{"formula": "SiO2", "sg": "Pna2_1", "xc": "PBE", "a-axis lattice constant [Å]": 5.136, "unit-cell edge length b [Å]": 7.129, "unit-cell parameter c [Å]": 5.098, "density [g/cm3]": 2.138, "average distance from each atom to its closest neighbor [Å]": 1.625, "lab value": "SiO2 (α tridymite, C2/c): density = 2270 kg/m³"}
{"formula": "wurtzite ZnO", "xc": "PBEsol", "a-axis lattice constant [Å]": 3.231, "unit-cell parameter c [Å]": 5.216, "density [g/cm3]": 5.730, "average distance from each atom to its closest neighbor [Å]": 1.970, "lab value": "a = 3.25, c = 5.213 Å (wurtzite, 298 K), density = 5.7 g/cm³ (zincite)"}
{"formula": "Cd2AsCl", "sg": "P3m1", "case": "(0001) in-plane biaxial strain of -1%", "xc": "PBE", "a-axis lattice constant [Å]": 4.459, "unit-cell parameter c [Å]": 7.144, "density [g/cm3]": 4.526, "average distance from each atom to its closest neighbor [Å]": 2.637, "d_min(Cd–first shell) [Å]": 2.568, "maximum first-shell bond length around cadmium [Å]": 2.825}
{"formula": "CdHgZnTe3", "sg": "P3m1", "case": "-1.2% biaxial strain in the (0001) plane", "xc": "PBEsol", "a-axis lattice constant [Å]": 4.440, "unit-cell parameter c [Å]": 11.13, "density [g/cm3]": 6.654, "average distance from each atom to its closest neighbor [Å]": 2.709, "d_min(Zn–first shell) [Å]": 2.624, "maximum first-shell bond length around zinc [Å]": 2.682}
{"formula": "wurtzite GaAs", "sg": "P6_3mc", "xc": "PBEsol", "a-axis lattice constant [Å]": 3.991, "unit-cell parameter c [Å]": 6.578, "density [g/cm3]": 5.293, "average distance from each atom to its closest neighbor [Å]": 2.449, "lab value": "a = 3.989, c = 6.564 Å (powder); GaAs (F-43m): density = 5.32 g/cm³ (semi-insulating)"}
{"formula": "ErMn2F8", "sg": "I-42m", "xc": "PBE+U", "a-axis lattice constant [Å]": 5.036, "unit-cell parameter c [Å]": 11.07}
{"formula": "HfZr", "sg": "P-6m2", "case": "at 3 GPa", "xc": "PBE", "a-axis lattice constant [Å]": 3.185, "unit-cell parameter c [Å]": 5.083, "density [g/cm3]": 10.03, "average distance from each atom to its closest neighbor [Å]": 3.137, "d_min(Zr–first shell) [Å]": 3.137, "maximum first-shell bond length around zirconium [Å]": 3.185}
{"formula": "GeSi2N4", "sg": "Pm", "xc": "PBEsol", "a-axis lattice constant [Å]": 7.740, "unit-cell edge length b [Å]": 2.966, "unit-cell parameter c [Å]": 7.768, "density [g/cm3]": 3.962, "average distance from each atom to its closest neighbor [Å]": 1.749, "conventional-cell β [degrees]": 119.7}
{"formula": "4H-SiC", "sg": "P63mc", "case": "-3.6% biaxial strain in the (0001) plane", "xc": "PBEsol", "a-axis lattice constant [Å]": 2.971, "unit-cell parameter c [Å]": 10.16, "density [g/cm3]": 3.429, "average distance from each atom to its closest neighbor [Å]": 1.838, "d_min(Si–first shell) [Å]": 1.837, "maximum first-shell bond length around silicon [Å]": 1.883, "lab value": "unstrained SiC (4H, P63mc): a = 3.073, c = 10.053 Å (300 K, X-ray diffraction), density = 3.2 g/cm³"}
{"formula": "CdHgS2", "sg": "P3m1", "xc": "PBEsol", "a-axis lattice constant [Å]": 4.150, "unit-cell parameter c [Å]": 6.750, "density [g/cm3]": 6.220, "average distance from each atom to its closest neighbor [Å]": 2.534}
{"formula": "LiLaBi2", "sg": "P4/nmm", "case": "[110] axis strained uniaxially by -0.75%", "xc": "r2SCAN", "a-axis lattice constant [Å]": 4.489, "unit-cell parameter c [Å]": 11.37, "density [g/cm3]": 8.175, "average distance from each atom to its closest neighbor [Å]": 3.073, "d_min(Li–first shell) [Å]": 2.881, "maximum first-shell bond length around lithium [Å]": 3.714}
{"formula": "monoclinic GaAlO3", "case": "[010] axis strained uniaxially by +3%", "xc": "PBE", "a-axis lattice constant [Å]": 12.08, "unit-cell edge length b [Å]": 3.117, "unit-cell parameter c [Å]": 5.771, "density [g/cm3]": 4.552, "average distance from each atom to its closest neighbor [Å]": 1.828, "d_min(Ga–first shell) [Å]": 1.975}
{"formula": "alpha-quartz GeO2", "case": "(0001) in-plane biaxial strain of +2.4%", "xc": "PBE", "a-axis lattice constant [Å]": 5.210, "unit-cell parameter c [Å]": 5.696, "density [g/cm3]": 3.892, "average distance from each atom to its closest neighbor [Å]": 1.767, "d_min(O–first shell) [Å]": 1.767, "maximum first-shell bond length around oxygen [Å]": 1.771, "lab value": "unstrained GeO2 (trigonal, C8 type, P3121): density = 4.23 g/cm³; unstrained GeO2 (α-quartz type, P3121): a = 4.987, c = 5.652 Å (299 K)"}
{"formula": "ZrMoCS", "sg": "P-6m2", "case": "(0001) in-plane biaxial strain of +0.5%", "xc": "PBEsol", "a-axis lattice constant [Å]": 3.365, "unit-cell parameter c [Å]": 22.81, "density [g/cm3]": 6.869, "average distance from each atom to its closest neighbor [Å]": 2.324, "d_min(C–first shell) [Å]": 2.146, "maximum first-shell bond length around carbon [Å]": 2.307}
{"formula": "ZnSiO3", "sg": "Ibam", "xc": "PBEsol", "a-axis lattice constant [Å]": 9.373, "unit-cell edge length b [Å]": 10.95, "unit-cell parameter c [Å]": 5.514, "density [g/cm3]": 3.321, "average distance from each atom to its closest neighbor [Å]": 1.697, "d_min(O–first shell) [Å]": 1.635, "lab value": "ZnSiO3 (ilmenite, R-3): density = 5.253 g/cm³ (X-ray density, powder X-ray diffraction)"}
{"formula": "Ga2Al2SbAs3", "sg": "Cm", "case": "(010) in-plane biaxial strain of +1.5%", "xc": "PBE", "a-axis lattice constant [Å]": 13.94, "unit-cell edge length b [Å]": 4.111, "unit-cell parameter c [Å]": 7.281, "density [g/cm3]": 4.363, "average distance from each atom to its closest neighbor [Å]": 2.528, "d_min(Ga–first shell) [Å]": 2.494}